Compound, Symmetry, System, Method, Remark, Result, experimental value
La2CF, R-3m, -, SevenNet-l3i5 (machine-learned potential), -, G_Hill 23.53 GPa; E_Hill 63.77 GPa; c11 116.9 GPa; c12 48.85 GPa; c13 54.28 GPa; c33 113.2 GPa, -
Na2TaNbO6, R3, +1.5% biaxial strain in the (0001) plane, AM05, -, calculated minimum direct band gap 4.154 eV, -
Ag1 Au1 S1, "Fddd, #70", (001) plane strained biaxially by +1.2%, DFT-PBEsol, doubtful: the gap is so narrow that the bands may be crossed or inverted, calculated minimum direct band gap 0.898 eV, -
thortveitite-type Mg2As2O7, -, -, r²SCAN+D4, -, calculated band-gap energy 3.70 eV, -
Cd5 S2 Se3, "I-4m2, #119", -, DFT (r2SCAN), doubtful: it includes the strain energy of another functional's geometry, E_form -0.76 eV per atom, -
C1 N1 Ti2, "R-3m, #166", "(0001) plane strained biaxially by +3%, remaining dimensions unchanged", DFT (LDA), -, DOS near EF (about ±0.2 eV) 0.342 states/eV per atom; avg. Fermi velocity vF 5.723 10⁵ m/s, -
In1 Sb1 Te3, -, "2D form, biaxial strain ε∥ = +0.75%", DFT-PBEsol, -, strain energy 0.686 meV atom⁻¹; average in-plane stress (tensile positive) 0.561 N/m, -
Mn2Fe2CoNi3, P4mm, -1.5% biaxial strain in the (001) plane, DFT-PBEsol, -, magnetic moment per atom 0.92 μ_B/atom, -
GeSiN2O, P21, -1.5% biaxial strain in the (010) plane, MACE-MPA-0 (machine-learned potential), -, volume 12.9 Å³/atom, -
K2TiMoO6, P4/mmm, at 15 GPa, DFT-PBE, -, volume 11.4 Å³/atom, -
Ba1 Ca1 O6 Ti2, "P4/mmm, #123", (110) plane strained biaxially by -2.4%, DFT (LDA), -, "strain energy 18.27 meV atom⁻¹; average in-plane normal stress (+ tensile, − compressive) -10.70 GPa", -
Hf2 O10 Zr3, "C2/m, #12", -, HSE06@PBE, -, calculated minimum direct band gap 5.558 eV, -
Bi1 Ge1 Sb1 Se4, "I-4m2, #119", at 3 GPa, DFT (LDA), -, volume 24.7 Å³/atom, -
Hf1 O4 Zr1, "P21/c, #14", -, revTPSS, doubtful: it includes the strain energy of another functional's geometry, total energy with respect to the R-3m structure 11.19 meV atom⁻¹, -
I1 N1 Sb4, "P3m1, #156", -, rev-vdW-DF2, -, density ρ 6.623 g/cm³; average nearest-neighbour interatomic distance 2.790 Å; a-axis lattice constant 3.880 Å; c 24.15 Å; Sb-site bond length averaged over the 3 nearest neighbours 2.768 Å, -
B2 TiAu, Pm-3m, -, DFT-PBE, without LO-TO splitting, highest optical phonon frequency at Γ 126 cm-1, -
As1 N4 Sc1 Y2, "Pmm2, #25", -, SCAN, doubtful: it includes the strain energy of another functional's geometry, E_form -1.21 eV per atom, -
Al1 As1 Ga1 Sb1, "P3m1, #156", -, SevenNet-0 (machine-learned potential), -, c44 20.23 GPa, -
Se, "P3121, #152", -, hybrid DFT (HSE06), -, calculated minimum direct band gap 1.189 eV, smallest direct gap 1.95 eV (at an unstated temperature)
Co3 Fe3 Si2, "R3m, #160", (0001) plane strained biaxially by -3%, PET-OMat-S (machine-learned potential), -, volume 10.7 Å³/atom, -
TiO2-B, -, uniaxial [001] strain of +3.6%, DFT (r2SCAN), -, electron band mass 1.76 m₀, "unstrained TiO2 (anatase, I41/amd): electron mass 1 m_e (smallest effective mass, slightly oxygen-deficient)"
Bi, I41/amd, -, DFT (LDA), -, volume 31.7 Å³/atom, Bi (R-3m): volume 35.38 Å³/atom (diffraction)
Ti2 W1, "I4/mmm, #139", "(001) plane strained biaxially by +1.5%, remaining dimensions unchanged", DFT-PBEsol, -, calculated band-gap energy 0.00 eV, -
Ag5 Au3, "Pm, #6", -, EAM (force field), -, bulk modulus K 116 GPa, -
Co1 Cu1 Ir1 Ta1, "Pmmm, #47", -, PET-OMat-S (machine-learned potential), -, volume 13.6 Å³/atom, -
Bi2 O5 Pb2, "P21/c, #14", -, MACE-MPA-0 (machine-learned potential), -, G_Hill 10.44 GPa; E_Hill 27.25 GPa, -
AlBN2, Pmc21, "+3% uniaxial strain along [100], other dimensions held", DFT (LDA), -, electron band mass 0.67 m₀, -
C1 Hf1 N2 Ti2, "I4mm, #107", -, MACE-MPA-0 (machine-learned potential), -, E_form -1.56 eV per atom, -
Ge1 O2 Pb1, "P4/nmm, #129", -, HSE06@PBE, -, calculated band-gap energy 1.95 eV, -
Al1 Ga1 In2 P4, "Cm, #8", cell parameters taken from In2GaAlAs4, DFT (r2SCAN), -, average nearest-neighbour interatomic distance 2.497 Å; P-site bond length averaged over the 4 nearest neighbours 2.551 Å, -
Ni2VSb, Fm-3m, -, WC, -, DOS near EF (about ±0.2 eV) 1.081 states/eV per atom; avg. Fermi velocity vF 2.021 10⁵ m/s; spin polarisation of the electronic states near the Fermi level 58.85 %; largest single-site spin moment (m_max) 1.453 μ_B, -
LiFePO4, Pnma, -, RPBE, not the ground state, largest single-site spin moment (m_max) 3.493 μ_B, "ordered moment 4.09 μB (olivine, orthorhombic, for Fe, quoted from earlier work)"